Computed values

## Ca2Er2Mg3 (I4/mmm)
GGA-PBE results
rigidity modulus: 18 GPa
E-modulus: 45 GPa

## NaFe(PO4)(OH) (P-1)
r2SCAN+U results
total magnetic moment per atom: 0.00 μ_B/atom

## Mn2Th4Sb3N4 (I4/mmm)
r2SCAN meta-GGA results
total magnetic moment per atom: 0.00 μ_B/atom

## BaLa2CoS5 (I4/mcm)
GGA-PBE results
ΔH_f: -1.76 eV per atom

## orthorhombic zinc silicon nitride (Pna21)
HSE06 hybrid DFT results
calculated minimum direct energy gap: 5.21 eV

## Ag2AuAsS4 (Pmn21)
r2SCAN+rVV10 results
rigidity modulus: 15 GPa
E-modulus: 41 GPa

## CsMgCd (P-43m)
r2SCAN meta-GGA results
ΔH_f: 0.23 eV per atom

## Mg4Ni2TiO8 (I4/mmm)
HSE06 hybrid DFT results
volume: 9.9 Å³ per atom

## LiBeBO3 (Cc)
DD-r2SCANH results
calculated E_g: 11.96 eV

## Cr2SbO6 (P-31c)
r2SCAN meta-GGA results
total magnetic moment per atom: 0.56 μ_B/atom

## Li4BaTe3 (Cmcm)
r2SCAN meta-GGA results
total magnetic moment per atom: 0.00 μ_B/atom

## KPbO2 (R-3m)
r2SCAN+rVV10 results
remark: the magnetic order is undecided
maximum local magnetic moment: 0.15 μB
magnetic polarization J: 0.07 T
abs(P(E_F)): 40 %
E(lowest non-FM order) − E(FM): 1 meV per magnetic atom

## TiWN2 (P63/mmc)
r2SCAN meta-GGA results
crystallographic density D_x: 11.01 g/cm^3
cohesive energy (E_coh): 6.53 eV per atom
density of states at the Fermi level: 0.509 per eV per atom

## Li4HgAs2Se8 (P-4)
DD-r2SCANH with spin-orbit coupling results
DD-r²SCANH direct–fundamental gap difference E_g,dir − E_g: 0.01 eV

## FeAlCl6 (R3)
r2SCAN+rVV10 results
volume: 22.5 Å³ per atom

## Cs3AgTe2 (R-3m)
HSE06 hybrid DFT results
calculated E_g: 2.50 eV

## monoclinic Berthollet's salt
vdW-DF-cx results
volume: 17.5 Å³ per atom
measured: volume = 17.05 Å³/atom (diffraction)

## Si2ON2 (Cmc21)
r2SCAN meta-GGA results
calculated minimum direct energy gap: 5.61 eV

## LiEuSb (Pnma)
r2SCAN+rVV10 results
crystallographic density D_x: 6.07 g/cm^3
energy above the lowest-energy combination of other phases: -69 meV/atom
cohesive energy (E_coh): 3.39 eV per atom
density of states at the Fermi level: 0.15 per eV per atom

## CrV7O8 (C2/m)
r2SCAN+U results
maximum local magnetic moment: 3.13 μB
magnetic polarization J: 0.00 T
E(lowest non-FM order) − E(FM): -294 meV per magnetic atom

## V(PO4)Cl (C2/c)
r2SCAN+U results
volume: 13.7 Å³ per atom

## vanadium(III) orthophosphate (VPO4) (Pmn21)
r2SCAN+rVV10 results
volume: 10.2 Å³ per atom
measured: VPO4 (Cmcm): volume = 10.65 Å³/atom (diffraction)

## GdCu2I5 (C2/c)
r2SCAN meta-GGA results
calculated minimum direct energy gap: 1.52 eV

## SrMnCuP2 (P3m1)
r2SCAN meta-GGA results
crystallographic density D_x: 4.51 g/cm^3
energy above the lowest-energy combination of other phases: 49 meV/atom
cohesive energy (E_coh): 3.91 eV per atom
density of states at the Fermi level: 0.34 per eV per atom